Computed values

hybrid DFT (HSE06) predicts that GeLiPtSc (space group F4̄3m) has a calculated least direct gap of 1.63 eV, a calculated band gap with spin-orbit coupling of 1.33 eV and a calculated least direct gap with spin-orbit coupling of 1.57 eV. hybrid DFT (HSE06) predicts that AcClO₆P₂ (space group C2/c) has a calculated least direct gap of 5.98 eV, a calculated band gap with spin-orbit coupling of 5.98 eV and a calculated least direct gap with spin-orbit coupling of 5.98 eV. r2SCAN+rVV10 predicts that CaCuLaSeTe₂ (space group Cmcm) has a calculated least direct gap of 1.26 eV and a calculated band gap with spin-orbit coupling of 0.82 eV. hybrid DFT (HSE06) gives H₈Sr₂Th (space group Immm) a calculated least direct gap of 3.28 eV, a calculated band gap with spin-orbit coupling of 2.41 eV and a calculated least direct gap with spin-orbit coupling of 3.28 eV. hybrid DFT (HSE06) gives Br₆LiNaPb₂ (space group R3) a calculated least direct gap of 4.19 eV, a calculated band gap with spin-orbit coupling of 3.07 eV and a calculated least direct gap with spin-orbit coupling of 3.10 eV. hybrid DFT (HSE06) gives Ba₄BiOSb (space group Cmcm) a calculated least direct gap of 1.10 eV, a calculated band gap with spin-orbit coupling of 0.66 eV and a calculated least direct gap with spin-orbit coupling of 0.66 eV. hybrid DFT (HSE06) gives F₉SrTl₃Zn₂ (space group P3̄m1) a calculated least direct gap of 5.26 eV, a calculated band gap with spin-orbit coupling of 4.99 eV and a calculated least direct gap with spin-orbit coupling of 5.07 eV. DFT (r2SCAN) predicts that AgAlF₆Hg (space group P3̄1c) has a calculated least direct gap of 1.37 eV and a calculated band gap with spin-orbit coupling of 1.27 eV. hybrid DFT (HSE06) predicts that Am₂CrO₆Ta (space group C2/m) has a calculated least direct gap of 0.51 eV. hybrid DFT (HSE06) gives C₉H₁₁FN₂O₅ (space group P2₁) a calculated least direct gap of 4.62 eV and a calculated band gap with spin-orbit coupling of 4.62 eV. DFT (r2SCAN) predicts that AgCl₆Na₅ (space group C2/m) has a calculated least direct gap of 4.05 eV. hybrid DFT (HSE06) predicts that Cs₂HfLi₂Po₄ (space group C222) has a calculated least direct gap of 2.32 eV, a calculated band gap with spin-orbit coupling of 1.91 eV and a calculated least direct gap with spin-orbit coupling of 2.11 eV. hybrid DFT (HSE06) gives AgAlCr₄Te₈ (space group F4̄3m) a calculated least direct gap of 0.47 eV. hybrid DFT (HSE06) gives AlHSSe (space group Cm) a calculated least direct gap of 3.11 eV and a calculated band gap with spin-orbit coupling of 3.10 eV. r2SCAN+rVV10 predicts that MgNa₂Se₆Sn₂ (space group C2/m) has a calculated least direct gap of 1.51 eV and a calculated band gap with spin-orbit coupling of 1.20 eV. hybrid DFT (HSE06) gives F₉MnTl₃V₂ (space group P3̄m1) a calculated least direct gap of 2.33 eV and a calculated band gap with spin-orbit coupling of 2.13 eV. GW (G0W0 from r2SCAN) gives 2H-MoSe2 (space group P63/mmc) a calculated least direct gap of 1.81 eV, a quasiparticle weight at valence top of 0.74, a quasiparticle weight at conduction bottom of 0.75, a calculated band gap with spin-orbit coupling of 1.34 eV and a calculated least direct gap with spin-orbit coupling of 1.70 eV. In experiments on it, the smallest direct gap is 1.55 eV (single crystal, 300 K, A exciton transition energy, exciton binding not added, piezoreflectance) and the band gap is 1.16 eV (2H, single crystal, 300 K, FTIR transmission). hybrid DFT (HSE06) gives Br₄CaLiRb (space group P2₁/m) a calculated least direct gap of 5.37 eV and a calculated band gap with spin-orbit coupling of 5.29 eV. hybrid DFT (HSE06) gives Ruddlesden–Popper O₁₀Sr₄Ti₃ a calculated least direct gap of 3.71 eV and a calculated band gap with spin-orbit coupling of 3.36 eV. In experiments on O10Sr4Ti3 (I4/mmm), the band gap is 3.39 eV (film, 49.3 nm, in the basal plane, ellipsometry and reflectivity). hybrid DFT (HSE06) predicts that K2Mo2O3(O2)4·4H2O (space group P-1) has a calculated least direct gap of 4.06 eV and a calculated band gap with spin-orbit coupling of 4.06 eV. hybrid DFT (HSE06) gives KHfO(AsO4) (space group C2/c) a calculated least direct gap of 4.95 eV, a calculated band gap with spin-orbit coupling of 4.94 eV and a calculated least direct gap with spin-orbit coupling of 4.94 eV. hybrid DFT (HSE06) predicts that RbAu4TlP2 (space group I-4) has a calculated least direct gap of 1.61 eV, a calculated band gap with spin-orbit coupling of 1.07 eV and a calculated least direct gap with spin-orbit coupling of 1.41 eV. hybrid DFT (HSE06) predicts that F₂Mn₃O₄ (space group P1̄) has a calculated least direct gap of 1.51 eV. GW (G0W0 from r2SCAN) gives AlCa₂NbO₆ (space group P2₁/c) a calculated least direct gap of 5.79 eV, a quasiparticle weight at valence top of 0.76, a quasiparticle weight at conduction bottom of 0.80, a calculated band gap with spin-orbit coupling of 5.72 eV and a calculated least direct gap with spin-orbit coupling of 5.77 eV.